Computed values

We ran DFT (r2SCAN) on hexagonal Co3MnNdB (P6/mmm) and found that its cell volume per atom is 13 Å3/atom.
We ran r²SCAN+U on BaNiO2 (Cmcm) and found that its cell volume per atom is 16 Å3/atom. When BaNiO2 (Cmcm) is measured, the volume is 15.66 Å³/atom (diffraction).
When cubic Sc2MnO4 (Fd-3m) is calculated with r²SCAN+U, the cell volume per atom is 12 Å3/atom.
We ran r²SCANh on monoclinic GaZnCuSe3 (Cm) and found that its cell volume per atom is 22 Å3/atom.
We ran DFT (r2SCAN) on tetragonal Ni3Ge (I4/mmm) and found that its cell volume per atom is 11 Å3/atom.
When monoclinic CsPbO4C (Cm) is calculated with r²SCAN+rVV10, the cell volume per atom is 17 Å3/atom.
When NaCoAsO4 (R-3) is calculated with DFT (r2SCAN), the cell volume per atom is 14 Å3/atom.
When tetragonal InMg2Lu (P4/mmm) (non-spin-polarized) is calculated with DFT (r2SCAN), the cell volume per atom is 23 Å3/atom.
We ran r²SCAN+U on monoclinic CrMnTeO6 (Pc) and found that its cell volume per atom is 11 Å3/atom.
When tetragonal Pb(OH)2·H2O (P4bm) is calculated with r²SCAN+rVV10, the cell volume per atom is 9 Å3/atom.
We ran DFT (r2SCAN) on monoclinic Sr2SiO6C (P21) and found that its cell volume per atom is 14 Å3/atom.
We ran r²SCAN+rVV10 on Hf2BCl2 (P-3m1) and found that its cell volume per atom is 19 Å3/atom.
We ran DFT (PBE) on cubic Na3Se (Pm-3m) and found that its cell volume per atom is 25 Å3/atom.
When CrB-type CoY is calculated with DFT (r2SCAN), the cell volume per atom is 21 Å3/atom.
When RbTl2I3 (I4/mmm) is calculated with HSEsol, the cell volume per atom is 44 Å3/atom.
We ran r²SCAN+rVV10 on beta-HfNCl and found that its cell volume per atom is 17 Å3/atom.
When tetragonal Sn4PtCs4 (P42/n) is calculated with r²SCAN+rVV10, the cell volume per atom is 41 Å3/atom.
When tetragonal Al2SrSi2 (I4/mmm) is calculated with DFT (r2SCAN), the cell volume per atom is 21 Å3/atom.
When rhombohedral Cr2SbAsO6 (R3) is calculated with hybrid DFT (HSE06), the cell volume per atom is 16 Å3/atom.
When trigonal Bi2KTe3 (P-3m1) is calculated with DFT (r2SCAN), the cell volume per atom is 37 Å3/atom.
We ran r²SCAN+rVV10 on orthorhombic VNaCsSe3 (Cmcm) and found that its cell volume per atom is 29 Å3/atom.
When trigonal SrAs2O6 (P-31m) is calculated with DFT (PBE), the cell volume per atom is 13 Å3/atom.
When orthorhombic GaCo2Ca2Ge5 (Ibam) (non-spin-polarized) is calculated with DFT (r2SCAN), the cell volume per atom is 18 Å3/atom.
When Pb3Zn3WSi2O12F2 (P321) is calculated with hybrid DFT (HSE06), the cell volume per atom is 15 Å3/atom.